Simulation summary

SnReSSe3 [P3m1, #156] | r2SCAN meta-GGA | density of states within about 0.2 eV of the Fermi level 0.464 states/eV per atom
Ta2W3 [Fmmm, #69], under uniaxial strain of -1% in the [100] direction | DFT (PBEsol) | theoretical band gap 0.0 eV
RuNiGe4 [R-3m, #166], under biaxial strain of +3% in the (11-20) plane, other dimensions fixed | DFT (PBEsol) | density of states within about 0.2 eV of the Fermi level 0.537 states/eV per atom | energy relative to the unstrained cell 23.06 meV/atom | mean in-plane stress, positive in tension 7.504 GPa
Ta3Nb2VN6 [Pm, #6] | PET-OMat-S (machine-learned potential) | shear modulus (Hill average) 216.7 GPa | Young's modulus (Hill average) 533.0 GPa
Al2PAs [R3m] | DFT (PBEsol) | volume 22 Å³ per atom
rock-salt SrTe [Fm-3m], +2.4% uniaxial strain along [001] | DFT (PBE) | theoretical smallest direct gap 2.469 eV [experimental value: unstrained SrTe (Fm-3m): smallest direct gap 3.6 eV (optical spectroscopy)]
Li6CoMnN4 [I222] | AM05 (remark: doubtful: it includes the strain energy of another functional's geometry) | formation energy -0.4 eV per atom
CsYCd8 [C2/m] | DFT (PBE) | volume 33 Å³ per atom